Simulation summary

Pb₃CdSSe₃ (R3m, No. 160) by HSE03 → computed largest gap near EF 0.876 eV, computed ε(lowest unoccupied) − ε(highest occupied) 0.876 eV
ordered In₀.₂₅Al₀.₇₅N (P3m1, No. 156), neutral Al on the In site, 32-atom supercell by PBE0 → computed largest gap near EF 3.788 eV, computed ε(lowest unoccupied) − ε(highest occupied) 3.788 eV
AlNbO₄ (I4̄m2, No. 119), neutral Al on the Nb site, 30-atom supercell by HSE03 → computed largest gap near EF 1.901 eV, computed ε(lowest unoccupied) − ε(highest occupied) 1.787 eV, total magnetization of the cell 2 μB, maximum local spin moment 0.687 μB
tetragonal SrC₂ (I4/mmm, No. 139) by HSEsol → computed largest gap near EF 2.858 eV, computed ε(lowest unoccupied) − ε(highest occupied) 2.858 eV
ordered In₀.₇₅Ga₀.₁₂₅Al₀.₁₂₅N (P3m1, No. 156) by HSE06+D3(BJ) → computed largest gap near EF 1.570 eV, computed ε(lowest unoccupied) − ε(highest occupied) 1.570 eV
MgZn₂O₃ (Cmc2₁, No. 36) by HSE06 → computed largest gap near EF 3.174 eV, computed ε(lowest unoccupied) − ε(highest occupied) 3.174 eV; vs experiment: MgZn2O3 (alloy, P63mc): band gap = 3.99 eV (film, optical transmission)
ordered HfGe₀.₅Si₀.₅O₄ (I4̄, No. 82) by r2SCAN → computed largest gap near EF 5.036 eV, computed ε(lowest unoccupied) − ε(highest occupied) 5.036 eV
ordered In₀.₁₂₅Ga₀.₇₅Al₀.₁₂₅N (Cm, No. 8), neutral Al on the Ga site (site 1 of 6), 32-atom supercell by PBE0@PBE → computed largest gap near EF 3.346 eV, computed ε(lowest unoccupied) − ε(highest occupied) 3.346 eV
stannite-type Cu₂CdSnSe₄, neutral Cd on the Sn site, 32-atom supercell by PBEsol → computed largest gap near EF 0.314 eV, computed ε(lowest unoccupied) − ε(highest occupied) 0.000 eV; vs experiment: undoped Cu2CdSnSe4 (I-42m): band gap = 0.98 eV
Se (P3₁21, No. 152), substitutional S atom, on 1 of 27 sublattice sites by rev-vdW-DF2 → computed largest gap near EF 0.583 eV, computed ε(lowest unoccupied) − ε(highest occupied) 0.583 eV; vs experiment: undoped Se (hexagonal, P3121): band gap = 1.74 eV (300 K)
hafnon (HfSiO₄), substitutional Sb on the Si site, on 1 of 8 sublattice sites by r2SCAN → computed largest gap near EF 2.962 eV, computed ε(lowest unoccupied) − ε(highest occupied) 0.810 eV; vs experiment: undoped HfSiO4 (amorphous): band gap = 6.0 eV
Mg2InAl3O8 (Cm), neutral O vacancy (site 7 of 8), 56-atom cell by HSE06+D3(BJ)-ATM → computed largest gap near EF 2.787 eV, computed ε(lowest unoccupied) − ε(highest occupied) 2.787 eV